DFT results

ordered Zn0.75Hg0.25Te (space group P6_3mc, No. 186) by HSE06@PBE -> calculated band gap Eg 1.58 eV
GeAsSe, isolated sheet by HSE06@PBE -> calculated band gap Eg 2.69 eV
ordered W0.75Mo0.25Se1.25Te0.75 (space group P3m1, No. 156), strained +1.5% in shear between [11-20] and [0001] by GLLB-SC -> calculated band gap Eg 0.80 eV
ordered CdS0.5Se0.5 (space group P-4m2, No. 115), -2.4% (001) biaxial strain by mBJ -> calculated band gap Eg 2.08 eV
BeGeF4 (space group Pnma, No. 62) by HSE06 hybrid DFT -> calculated band gap Eg 6.64 eV
MgZnO2 (space group Pmma), +2% biaxial strain in the (100) plane by LDA (VWN) -> calculated band gap Eg 1.35 eV [measured: MgZnO2 (alloy, P63mc): band gap 4.5 eV (film)]
LuScIn2N4 (space group Cm, No. 8) by DFT (PBE) -> calculated band gap Eg 1.10 eV
Mg3Sb2 (space group P-3m1), -2.25% biaxial strain in the (0001) plane, other dimensions held by HSEsol -> calculated band gap Eg 0.68 eV [measured: unstrained Mg3Sb2 (P-3m1): band gap 0.82 eV (0 K)]